Computed values

Crystal; Space group; Case; Method; Remark; Result; experiment
Li3Mg5; P3m1; -; PET-OMat-S (machine-learned potential); -; volume 21.6 Å³ per atom; -
strontium digallide; P6/mmm; +1.6% [11̄00] uniaxial strain; PET-OMAD-S (machine-learned potential); -; lowest optical phonon at the zone centre (negative if imaginary) 78.96 cm⁻¹; -
Ca₂MnCoO₆; P4/mmm; -; PET-OMat-S (machine-learned potential); without LO-TO splitting; highest zone-center phonon frequency 560 cm⁻¹; -
ordered GaTe₀.₂₅Se₀.₇₅; P3m1; +1.2% [112̄0] uniaxial strain; PBE+rVV10L; -; calculated smallest direct gap 0.349 eV; -
SiGe; P3m1; -1% uniaxial strain along [1-100]; Tersoff (force field); -; "energy relative to the unstrained cell 0.977 meV/atom; uniaxial stress, positive in tension -1.467 GPa"; -
Cs3Cl2Br; P-6m2; -; PBE+D3(BJ); -; "hole mass (harmonic mean over directions) 4.044 m_e; shear modulus (Hill average) 5.14 GPa; Young's modulus (Hill average) 13.75 GPa; elastic constant C11 17.06 GPa; elastic constant C12 12.13 GPa"; -
LaGaO3; Pm-3m; at 4 GPa; MACE-MPA-0 (machine-learned potential); -; volume 11.7 Å³ per atom; LaGaO3 (Pnma) at ambient pressure: volume 11.74 Å³/atom (diffraction)
ordered KCl₀.₇₅Br₀.₂₅; R3̄m; (0001) biaxial strain, ε = +1%; DFT-HSE06; -; calculated smallest direct gap 5.919 eV; -
HfTiN; Cmmm; +2.4% uniaxial strain along [001]; DFT-PBEsol; -; "lattice constant a 6.924 Å; lattice constant b 7.432 Å; lattice constant c 3.194 Å; density 9.712 g/cm³; mean distance to the nearest neighbour 2.116 Å; shortest distance from Ti to its first shell of neighbours 2.084 Å"; -
ZrPtS4; P2/c; -; PBE+D3(BJ); -; lowest optical phonon at the zone centre (negative if imaginary) -41.72 cm⁻¹; -
BaTiNi2Sb2; R3m; +2% uniaxial strain along [0001]; DFT-PBEsol; -; "density of states within about 0.2 eV of the Fermi level 0.493 states/eV per atom; energy relative to the unstrained cell 2.293 meV/atom; uniaxial stress, positive in tension 1.462 GPa"; -
Bi₂FeAlO₆; R3; +0.75% [0001] uniaxial strain; MACE-MPA-0 (machine-learned potential); not the ground state; volume 12.4 Å³ per atom; -
ordered GeSe₀.₇₅Te₀.₂₅; Pm; -; r2SCAN+rVV10; -; hole mass (harmonic mean over directions) 0.361 m_e; -
Pt2CuAl; P4/mmm; +3% uniaxial strain along [110], other dimensions held; DFT (LDA); -; "mean distance to the nearest neighbour 2.643 Å; shortest distance from Pt to its first shell of neighbours 2.643 Å; longest distance from Pt to its first shell of neighbours 2.859 Å"; -
ordered Sn₀.₅Si₀.₅O₂; C2/c; -; DFT-PBEsol; -; mean distance from the Sn site to its 4 nearest neighbours 1.920 Å; -
calcite-type GaBO3; R-3c; +3% biaxial strain in the (0001) plane; DFT-r2SCAN; -; mean electron effective mass 0.48 electron masses; -